ZrAuZn₄ (P6/mmm, #191)
functional: HSE06
remark: without LO-TO splitting
top zone-centre optical mode: 216 cm-1

Y₂AuCu₃ (P4mm, #99)
functional: PET-OMat-S (machine-learned potential)
remark: without LO-TO splitting
top zone-centre optical mode: 194 cm-1

LaZnSn₂ (P4/nmm, #129)
functional: HSE06
remark: without LO-TO splitting
top zone-centre optical mode: 169 cm-1

TaCo2Al (Fm-3m), -2.25% biaxial strain in the (001) plane, other dimensions held
functional: EAM (force field)
remark: without LO-TO splitting
top zone-centre optical mode: 312 cm-1

Ba₂BN₂Br (R3̄m, #166), lattice fixed to that of Ba₂BN₂Cl
functional: PBEsol
remark: without LO-TO splitting
top zone-centre optical mode: 1735 cm-1

AlNi₂Cu₃ (P6/mmm, #191)
functional: PET-OMat-S (machine-learned potential)
remark: without LO-TO splitting
top zone-centre optical mode: 406 cm-1

Sn5Ge2Si3 (R3m)
functional: GFN1-xTB (tight binding)
remark: without LO-TO splitting
top zone-centre optical mode: 361 cm-1

chalcopyrite CuInSe2 (I-42d)
functional: PET-OMat-S (machine-learned potential)
remark: without LO-TO splitting
top zone-centre optical mode: 197 cm-1
measured: highest zone-centre phonon = 212 cm⁻¹ (unpolarised far-infrared reflectivity)

Cd₂Hg₂ZnS₅ (R3m, #160), (0001) in-plane biaxial strain of +1.5%, no out-of-plane cell relaxation
functional: r2SCAN
remark: without LO-TO splitting
top zone-centre optical mode: 312 cm-1

BaSi2 (P6/mmm)
functional: SevenNet-0 (machine-learned potential)
remark: without LO-TO splitting
top zone-centre optical mode: 252 cm-1
measured: BaSi2 (orthorhombic, Pnma): highest zone-centre phonon = 486 cm⁻¹ (film, Raman microscopy)

NbMo₄Pt₂Al (P4̄m2, #115)
functional: HSE06
remark: without LO-TO splitting
top zone-centre optical mode: 480 cm-1

MnCo (Pmma, #51)
functional: optB88-vdW
remark: without LO-TO splitting
top zone-centre optical mode: 306 cm-1

chalcopyrite CuBSe₂, -1.5% equibiaxial strain in (100)
functional: HISS+SOC
remark: without LO-TO splitting
top zone-centre optical mode: 647 cm-1

Ba2ZnGa (P4/mmm)
functional: PBEsol
remark: without LO-TO splitting
top zone-centre optical mode: 110 cm-1

LiIn₂AsTe₂ (I4̄m2, #119)
functional: r2SCAN
remark: without LO-TO splitting
top zone-centre optical mode: 324 cm-1

HfTiMnIr (P4mm, #99)
functional: PBEsol
remark: without LO-TO splitting
top zone-centre optical mode: 332 cm-1